{"compound": "Sc₂SnO₅ (scandium tin oxide)", "space_group": "#36", "method": "HSE12", "computed smallest direct gap [eV]": 4.092, "hole mass (harmonic mean over directions) [m_e]": 3.220}
{"compound": "MgHg4Te5", "space_group": "I-4m2", "method": "HISS", "computed smallest direct gap [eV]": 0.784}
{"compound": "TlGaSSe", "space_group": "C2/m", "method": "rVV10", "remark": "doubtful: the gap is so narrow that the bands may be crossed or inverted", "computed smallest direct gap [eV]": 0.459}
{"compound": "SiSe2", "space_group": "C2221", "method": "evGW0@r2SCAN", "computed smallest direct gap [eV]": 3.458}
{"compound": "Mg₂SnSiP₄", "space_group": "#82", "method": "HISS", "computed smallest direct gap [eV]": 2.608}
{"compound": "LuScAu₂O₆ (lutetium scandium gold oxide)", "space_group": "#10", "method": "HISS", "computed smallest direct gap [eV]": 2.979}
{"compound": "Sr2SeH2", "space_group": "I4/mmm", "system": "+6.75% shear strain between [110] and [001]", "method": "PBEsol", "computed smallest direct gap [eV]": 2.240}
{"compound": "15R-ZnS", "space_group": "R3m", "method": "HSE06", "computed smallest direct gap [eV]": 3.438, "experiment": "ZnS (F-43m): band gap = 3.7 eV (295 K, optical transmission)"}
{"compound": "InGaSTe", "space_group": "#6", "system": "(001) plane strained biaxially by -2%", "method": "PBEsol", "computed smallest direct gap [eV]": 0.942}
{"compound": "Li2BeSnSe4", "space_group": "I-4", "method": "HSE06", "computed smallest direct gap [eV]": 2.821}
{"compound": "YInW₂O₈ (yttrium indium tungsten oxide)", "space_group": "#164", "method": "r2SCAN", "computed smallest direct gap [eV]": 3.940}
{"compound": "BaSiS₃", "space_group": "#12", "method": "LDA", "computed smallest direct gap [eV]": 2.958}
{"compound": "Th₃P₄ (thorium phosphide)", "space_group": "#166", "method": "mTASK", "computed smallest direct gap [eV]": 0.479, "experiment": "Th3P4 (I-43d): band gap = 0.44 eV (experimental value quoted from Schoenes et al.)"}
{"compound": "Mo₂WSe₆ (molybdenum tungsten selenide)", "space_group": "#8", "system": "at 1 GPa", "method": "r2SCAN+D3(BJ)", "computed smallest direct gap [eV]": 1.086}
{"compound": "wolframite-type ScNbO₄", "space_group": "#13", "system": "(001) plane strained biaxially by +1%", "method": "HSE06", "computed smallest direct gap [eV]": 5.161, "experiment": "unstrained ScNbO4 (monoclinic wolframite-type, P2/c): band gap = 4.8 eV (powder, UV-vis diffuse reflectance)"}
{"compound": "Rb₄TeSeS₄", "space_group": "#8", "system": "in the Cs₄TeSeS₄ lattice", "method": "HSE06", "computed smallest direct gap [eV]": 2.081}
{"compound": "La₂Ti₂O₇ (lanthanum titanium oxide)", "space_group": "#12", "method": "evGW0@r2SCAN", "computed smallest direct gap [eV]": 6.471, "experiment": "La2Ti2O7 (monoclinic perovskite, P21): band gap = 3.8 eV"}
{"compound": "NaAg₃SnSe₄ (sodium silver tin selenide)", "space_group": "#215", "method": "HISS", "computed smallest direct gap [eV]": 1.597}
{"compound": "stannite Ag₂ZnSnS₄", "method": "HSE06", "computed smallest direct gap [eV]": 1.401}
{"compound": "RbHS", "space_group": "Cmcm", "method": "LDA", "computed smallest direct gap [eV]": 2.879}
{"compound": "B₄PAsSb₂", "space_group": "#121", "system": "(001) plane strained biaxially by -1.5%", "method": "HSE12", "computed smallest direct gap [eV]": 1.637}
{"compound": "brookite TiO₂", "method": "LDA", "computed smallest direct gap [eV]": 2.212, "experiment": "band gap = 3.23 eV (brookite)"}
{"compound": "BaSr2ZnSi2O8", "space_group": "P-3m1", "system": "-0.75% biaxial strain in the (11-20) plane", "method": "DD-r2SCANH", "computed smallest direct gap [eV]": 8.285}
{"compound": "Al₅P₂AsSb₂", "space_group": "#160", "system": "(0001) plane strained biaxially by -2%", "method": "HSE06", "computed smallest direct gap [eV]": 1.238, "energy relative to the unstrained cell [meV/atom]": 9.765, "mean in-plane stress, positive in tension [GPa]": -3.279}